Formula  Space group  System  Functional  Atomic volume [Å^3/atom]  experimental value
CaPt₂Al₉  P6/mmm, #191  +1% (0001) biaxial strain  PBE  19  -
Li₂BiPO₆  P4/m, #83  P = 6 GPa  PBE  10  -
alpha-titanium  P6₃/mmc, #194  uniaxial strain ∥ [0001]: +2.25%  GFN1-xTB (tight binding)  18  unstrained Ti (P63/mmc): volume 17.64 Å³/atom (diffraction)
Pd₆AlBBi  P6̄, #174  uniaxial strain ∥ [0001]: -3.6%  r2SCAN  15  -
Cu₅ZnO₆  P3̄m1, #164  -  PBEsol  9  -
4H-Ge  P63/mmc  -  r2SCAN  23  Ge (Fd-3m): volume 22.63 Å³/atom (298 K, diffraction)
ordered Ge₀.₅Si₄.₅C₂  Cm, #8  +0.5% (100) biaxial strain  r2SCAN  14  -
FeCoB₂  P2₁/m, #11  -2% (100) biaxial strain  PET-OMat-S (machine-learned potential)  8  -